Computed values

Within r2SCAN, the W-Rh compound WRh₇ (Fm3̄m, #225) is found to have a volume of 14.0 Å³/atom.
Within PBEsol, manganese palladium nitride (MnPdN₂) (I4̄2d, #122) is found to have a volume of 10.9 Å³/atom.
ordered CuTe₀.₅S₀.₅ (Cmc2₁, #36) was studied in optPBE-vdW, where its volume equals 21.6 Å³/atom.
Within rev-vdW-DF2, TaSeS (R3m, #160) (R3m order with 40% unlike pairs) is found to have a volume of 20.6 Å³/atom.
scandium thiophosphate (P1̄, #2) (-1.5% biaxial strain in the (001) plane) was studied in r2SCAN+D3(BJ), where its volume equals 21.3 Å³/atom.
Within PBEsol, ordered Mg₀.₂₅Hg₀.₅Zn₀.₂₅Te (Pmm2, #25) (-1% uniaxial strain along [001]) is found to have a volume of 32.4 Å³/atom.
Within PET-OMAD-S (machine-learned potential), magnesium orthosilicate (P3̄m1, #164) is found to have a volume of 10.5 Å³/atom. Experiment gives Mg2SiO4 (Pnma) a volume of 10.37 Å³/atom (298 K, diffraction).
Within r2SCAN, CePt4In (F-43m) (+2% biaxial strain in the (001) plane) is found to have a volume of 18.8 Å³/atom.
Hf₃S₂SeTe₃ (R3, #146) was studied in rev-vdW-DF2, where its volume equals 26.5 Å³/atom.
Within PBEsol, Co3PtCu4 (P2/m) (-0.8% biaxial strain in the (001) plane) is found to have a volume of 11.5 Å³/atom.
Within PBEsol, the Ba-Zn-Al compound Ba₄Zn₃Al (Pmm2, #25) is found to have a volume of 33.4 Å³/atom.
the Mn-Rh-Co-Al compound MnRhCoAl (F4̄3m, #216) was studied in r2SCAN, where its volume equals 12.6 Å³/atom.
Rb₂TeCl₄Br₂ (I4/mmm, #139) was studied in optB88-vdW, where its volume equals 31.5 Å³/atom.
Within GFN1-xTB (tight binding), ordered Si₀.₂₅Ge₀.₇₅ (P3m1, #156) (-1.5% biaxial strain in the (0001) plane) is found to have a volume of 23.2 Å³/atom.
AtIBr2 (Cmc21) was studied in rVV10, where its volume equals 39.3 Å³/atom.
N2S7 (P-1) was studied in r2SCAN+D3(BJ), where its volume equals 21.1 Å³/atom.
lanthanum fluoride (P6₃/mmc, #194) was studied in PET-MAD-S 1.6 (machine-learned potential), where its volume equals 13.8 Å³/atom. In experiments on it, the volume is 13.70 Å³/atom (diffraction).
Within SevenNet-l3i5 (machine-learned potential), Ba2BiO3F (P4/nmm) is found to have a volume of 21.0 Å³/atom.
Within PET-OMat-S (machine-learned potential), NaLiZnS2 (P3m1) (+0.75% biaxial strain in the (0001) plane) is found to have a volume of 19.0 Å³/atom.
Within r2SCAN, bismuth ruthenium aluminum oxide (Bi₂RuAlO₆) (R3̄, #148) (+0.5% biaxial strain in the (0001) plane) is found to have a volume of 11.8 Å³/atom.
Within rVV10, C₃H₅N₃O₈ (Cmc2₁, #36) (-1% biaxial strain in the (001) plane) is found to have a volume of 9.9 Å³/atom. In the lab, unstrained C3H5N3O8 (Cmc21) shows a volume of 10.48 Å³/atom (293 K, diffraction).
Within PET-MAD-S 1.6 (machine-learned potential), zinc-blende TaN (F-43m) is found to have a volume of 13.2 Å³/atom. Experimentally, TaN (P6/mmm) has a volume of 11.28 Å³/atom (diffraction).
Y3C2 (R-3m) (-0.8% biaxial strain in the (11-20) plane) was studied in PBEsol, where its volume equals 20.3 Å³/atom.
Within PET-OMat-S (machine-learned potential), PtTe2 (P-3m1) (+1% biaxial strain in the (0001) plane) is found to have a volume of 26.2 Å³/atom. When unstrained PtTe2 (P-3m1) is measured, the volume is 24.43 Å³/atom (diffraction).